Formula & Symmetry & System & expt. & Theory & Remark & Highest phonon wavenumber at q = 0 (without LO–TO splitting) [cm^-1] \\
\hline
C8H4N2Se2 & P21/c & at 1 GPa & - & rVV10 & without LO-TO splitting & 3132 \\
L10 NiFe & P4/mmm & +2.25% uniaxial strain along [110] & - & DFT (r2SCAN) & without LO-TO splitting & 306 \\
MnCo2Ni9 & P4/mmm & - & - & MEAM (force field) & without LO-TO splitting & 318 \\
rutile magnesium difluoride & P4_2/mnm & +2% equibiaxial strain in (110) & unstrained MgF2 (P42/mnm): highest zone-centre phonon 515 cm⁻¹ (polarized Raman scattering at room temperature) & DFT (r2SCAN) & without LO-TO splitting & 502 \\